[r2SCAN meta-GGA] CsCdCO3H (P-6m2): computed band gap = 1.19 eV
[DFT-LDA] Al2As7Ga4In (R3m): computed band gap = 0.24 eV
[TM] Sb2Te3 (R-3c): computed band gap = 0.00 eV; vs experiment: Sb2Te3 (R-3m): band gap 0.28 eV
[HISS] InSe (C2/m), under uniaxial strain of -1% in the [100] direction: computed band gap = 2.10 eV; vs experiment: unstrained InSe (phase not stated): band gap 1.3 eV (298 K, direct, bulk)
[DFT-LDA] Hg3PbTe4 (P-43m): computed band gap = 0.00 eV
[WC] Ti5WRu4 (P4/mmm): computed band gap = 0.00 eV
[evGW0@PBEsol] Br5Cs2OTa (I4mm), lattice fixed to that of Cs2TaOCl5: computed band gap = 4.42 eV
[HSE06 hybrid DFT] MgO8P2Sn (C2/m), +1% biaxial strain in (010), no Poisson relaxation: computed band gap = 4.87 eV
[r2SCAN meta-GGA] MgS4Ta2 (Imm2): computed band gap = 0.29 eV
[DD-RSH-CAM] Ba2GaO6V (Fm-3m): computed band gap = 3.74 eV
[HSE12s] Ba6Pd5O15 (R32) (remark: doubtful: a missing or small moment may come from starting with too little spin, or none): computed band gap = 1.61 eV
[GW (G0W0@HSE06)] CrIS (Pmmn): computed band gap = 2.34 eV
[LAK] IrRu2Sc (P4/mmm): computed band gap = 0.00 eV
[HSE06 hybrid DFT] As3Ga2In4P3 (P3m1): computed band gap = 0.77 eV
[optB88-vdW] C5NbSi3Ti (P3m1), under uniaxial strain of -1% in the [0001] direction: computed band gap = 0.00 eV
[HSEsol] Co2InNi (P4/mmm): computed band gap = 0.00 eV
[DSH] F6MgMnRb2 (P4/mmm) (remark: not the ground state): computed band gap = 9.27 eV
[rVV10] O (Cmme) (remark: doubtful: it relaxed to a cell whose proportions differ from the given one's by over 8%): computed band gap = 0.68 eV
[DFT (PBEsol)] Ag2AlCu2Ga2InSe4Te4 (C2), (100) plane strained biaxially by -1%: computed band gap = 0.17 eV
[HSE12] Co3FeMnNi2Pt (P2/m), (001) plane strained biaxially by +2.4%: computed band gap = 0.00 eV
[r2SCAN meta-GGA] Ag3F7Fe (Cmmm), strained +1.8% in shear between [100] and [001]: computed band gap = 0.00 eV
[HSE06 hybrid DFT] BaScCuS3 (Cmcm): computed band gap = 1.80 eV; vs experiment: band gap 2.06 eV (powder, diffuse reflection spectroscopy)
[DFT-LDA] In8AlGaAs10 (Cm), -2% uniaxial strain along [010]: computed band gap = 0.00 eV
[M06-SX] Mg2PbSnTe4 (P2/m): computed band gap = 0.42 eV